Calculated properties

Q: What does r2SCAN+rVV10 give for dilute-limit Ru incorporation in MoTe2 [P21/m] (remark: it replaces Mo; with a chemical potential of -0.87 eV for the replaced atom)?
A: The heat of solution from its element is -0.64 eV.

Task: estimate the r2SCAN+rVV10 with HSE06 band edges result for Zr_{La} in TlLaGeSe4 [Pbca] (at the chemical potential limit most favorable to the defect).
Answer: formation energy with Fermi level at valence band top (charge +1) -0.11 eV, formation energy with Fermi level at valence band top (charge 0) 1.33 eV and formation energy with Fermi level at valence band top (charge -1) 2.88 eV

Task: estimate the DD-RSH-CAM result for H_{i} in ZnAs2O4 [P21/c].
Answer: transition level above valence band (+1/0) 4.25 eV, transition level below conduction band (+1/0) 1.76 eV, transition level above valence band (0/-1) 4.47 eV and transition level below conduction band (0/-1) 1.55 eV

Task: estimate the r2SCAN result for Ca on Al's site next to Li on Al's site in wurtzite AlN [P63mc].
Answer: lowest energy found relative to the nearest pair (charge -3, 4.37 Å apart) -0.19 eV

Task: estimate the r2SCAN+rVV10 result for a statistically disordered mixed crystal of Ga0.933Ru0.067Sb [F-43m].
Answer: mean nearest neighbour distances (Ga–Sb) 2.65 Å and mean nearest neighbour distances (Ru–Sb) 2.53 Å

Q: What does r2SCAN+rVV10 give for a C6H4Cl3CsN2O3(110) slab [P21/m] (terminated by half a plane of H, with 2 H, N, O, half a plane of H and OCl beneath, from the bulk band edges)?
A: The ionization potential is 5.29 eV.

Q: What does HSE06 give for Cl_{O} in Au3ScO6 [P-1] (2i Wyckoff site with reduced coordinates (0.24, 0.69, 0.15))?
A: The transition level above valence band (+1/0) is 1.74 eV and the transition level below conduction band (+1/0) is 0.80 eV.

Q: What does r2SCAN+rVV10 with HSE06 band edges give for V_{Se} in β-GeSe2 (4e site (0.17, 0.02, 0.19)) (remark: further charges may be stable)?
A: The unpaired electrons (charge +2) is 0.00, the unpaired electrons (charge 0) is 0.00, the unpaired electrons (charge -1) is 1 and the unpaired electrons (charge -2) is 0.00.

Q: What does r2SCAN give for a MgNi2O4(001) slab [I41/amd] (terminated by half a plane of Mg, with 2 O beneath)?
A: The moment within spheres of topmost atoms (Ni) is 0.80 μB.

Q: What does r2SCAN give for the (0001) surface of CeB2C [R-3m] (ending in half a plane of Ce over Ce and B6C3)?
A: The outer atoms move out from slab middle (Ce) is -0.25 Å.

Q: What does r2SCAN give for a Sr3Ag4In4(001) slab [Immm] (terminated by half a plane of SrAg2, with Sr beneath)?
A: The work function is 3.13 eV.

Q: What does HSE06 give for a random alloy of CuGaTeSe [I-42d]?
A: The calculated band gap is 1.18 eV.
Experimentally, CuGaTeSe (I-42d) has a band gap of 1.5 eV (film, optical transmittance and reflectance).

Q: What does HSE06 give for Pr_{Hg} in ordered Hg0.5Cd0.5Te [P-4m2] (remark: 4f levels left out)?
A: The transition level above valence band (+1/0) is 0.72 eV and the transition level below conduction band (+1/0) is 0.00 eV.

Q: What does r2SCAN give for the (001) surface of ScNiP [Pnma] (ending in Ni over P)?
A: The outer atoms move out from slab middle (Ni) is -0.32 Å.

Q: What does r2SCAN give for a statistically disordered mixed crystal of Nb3Te0.75Pb0.25 [Pm-3n]?
A: The formation energy is -0.19 eV/atom.

Task: estimate the r2SCAN with HSE06 band edges result for Li on Sr's site in SrLaGaO4 [I4mm].
Answer: transition level above valence band (0/-1) 1.10 eV and transition level below conduction band (0/-1) 3.69 eV

Task: estimate the r2SCAN with HSE06 band edges result for interstitial O in Pb2B2O5 [P1] (in the growth that favours it most) (remark: further charges may be stable).
Answer: formation energy with Fermi level at valence band top (charge 0) 1.54 eV, formation energy with Fermi level at valence band top (charge -1) 3.37 eV and formation energy with Fermi level at valence band top (charge -2) 5.22 eV

Q: What does HSE06 give for the (112) surface of tetragonal double perovskite Sr2CdWO6 [I4/m] (ending in 2 O over O, from the bulk band edges)?
A: The ionization potential is 7.12 eV.

Q: What does r2SCAN give for a FeCr2S4(100) slab [C2/m] (Cr-terminated, with 2 S beneath)?
A: The outer atoms move out from slab middle (Cr) is -2.47 Å.

Q: What does r2SCAN give for a Nb2Rh2GaSb(101) slab [I-42d] (terminated by half a plane of Rh, with NbSb, Rh and NbGa beneath)?
A: The work function is 4.08 eV.

Q: What does HSE06 give for N_{S} in ordered SrSe0.2S0.8 [C2/m] (4i Wyckoff site with reduced coordinates (0.2, 0, 0.3)) (remark: further charges may be stable)?
A: The transition level above valence band (+2/0) is 0.80 eV, the transition level below conduction band (+2/0) is 2.49 eV, the transition level above valence band (0/-1) is 1.73 eV and the transition level below conduction band (0/-1) is 1.56 eV.

Task: estimate the r2SCAN+U result for a NiO(100) slab [Fm-3m] (NiO-terminated, with NiO beneath).
Answer: moment within spheres of topmost atoms (Ni) 1.65 μB

Q: What does r2SCAN give for a MnFe2Ge2(100) slab [Pmma] (FeGe2-terminated, with MnFe beneath)?
A: The work function is 4.41 eV.

Q: What does r2SCAN give for a SrCa3Cu(10-1) slab [P21/m] (Ca-terminated, with Ca and Sr beneath)?
A: The outer atoms move out from slab middle (Ca) is -0.05 Å.